Simulation summary

Calculations on SrZn2AsP in P21/m, #11 with DFT-r2SCAN yield a formation energy of -0.82 eV/atom. With DFT-r2SCAN, we obtain for Sc2GaN3 in Imm2, #44 a formation energy of -1.54 eV/atom. With r2SCAN+U, we obtain for FeRu(BO3)2 in R-3, #148 a formation energy of -2.00 eV/atom. Calculations on Fe3O2F5 in P21/c, #14 with DFT-HSE06 yield a formation energy of -2.35 eV/atom. With DFT-r2SCAN, we obtain for ZnGeO2 in R3m, #160 a formation energy of -1.23 eV/atom. Calculations on YCr2Mo5O12 in R3 with r2SCAN+U yield a formation energy of -2.25 eV/atom. Calculations on orthorhombic Ca2Si with DFT-r2SCAN yield a formation energy of -0.55 eV/atom. Measurements on Ca2Si (Pnma) find a formation enthalpy of -168 kJ/mol (powder, 298 K, Knudsen effusion mass spectrometry and microbalance). Calculations on CuSi2O5 in C2/m, #12 with r2SCAN+U+rVV10 yield a formation energy of -2.46 eV/atom. Calculations on LaHfNbO5 in P2/c, #13 with DFT-r2SCAN yield a formation energy of -3.35 eV/atom. With r2SCAN+rVV10, we obtain for InSb in C2/m, #12 a formation energy of -0.03 eV/atom. Experimentally, InSb (F-43m) has a formation enthalpy of -30.5 kJ/mol, or -0.158 eV/atom. With DFT-r2SCAN, we obtain for Ag2Fe4S7 in P21 a formation energy of -0.45 eV/atom. Calculations on Lu5ZrMnCo9Si2 in P3m1, #156 with DFT-r2SCAN yield a formation energy of -0.34 eV/atom. With DFT-r2SCAN, we obtain for ScHf2N in P2/m, #10 a formation energy of -1.06 eV/atom. Calculations on AgBi2Te4 in P-3m1, #164 with r2SCAN+rVV10 yield a formation energy of -0.17 eV/atom. With r2SCAN+rVV10, we obtain for bcc Cr (NSP calculation) a formation energy of 0.24 eV/atom. With revTPSS, we obtain for ScNbFe2CoSi in Cmc21 a formation energy of -0.49 eV/atom. With r2SCAN+U, we obtain for Ni2MnO4 in P-1, #2 a formation energy of -1.35 eV/atom. With DFT-r2SCAN, we obtain for Heusler Co2FeSn a formation energy of -0.05 eV/atom. Calculations on TiFeAs2 in P-3m1, #164 with DFT-r2SCAN yield a formation energy of -0.36 eV/atom. With DFT-r2SCAN, we obtain for YNb3C3 in P1, #1 a formation energy of -0.63 eV/atom. Calculations on VMo2Cr in P4/nmm with DFT-r2SCAN yield a formation energy of -0.02 eV/atom. Calculations on Ga2GeTe4 in Fd-3m with r2SCAN+rVV10 yield a formation energy of -0.07 eV/atom. With r2SCAN+rVV10, we obtain for Ru2P2S in P21/c, #14 a formation energy of -0.61 eV/atom. Calculations on MgFeGa in C2/c, #15 with DFT-r2SCAN yield a formation energy of -0.14 eV/atom. Calculations on AlC3N5 in Pnma, #62 with r2SCAN+rVV10 yield a formation energy of -0.31 eV/atom. Calculations on Tc5RuSb in P21/m, #11 with DFT-r2SCAN yield a formation energy of 0.10 eV/atom. With DFT-r2SCAN, we obtain for Pd2HfO5 in P2/m, #10 a formation energy of -1.67 eV/atom. Calculations on MoGe in P4/nmm (no spin) with r2SCAN+rVV10 yield a formation energy of -0.11 eV/atom. With DFT-r2SCAN, we obtain for CrZn in Fd-3m, #227 a formation energy of 0.10 eV/atom. Calculations on Ti2Ni3Bi3 in Cm with r2SCAN+rVV10 yield a formation energy of -0.25 eV/atom. Calculations on NbPO5 in C2221 with DFT-r2SCAN yield a formation energy of -2.46 eV/atom. With r2SCAN+rVV10, we obtain for Zn3Sb2P4 in P21/c, #14 (NSP calculation) a formation energy of -0.20 eV/atom.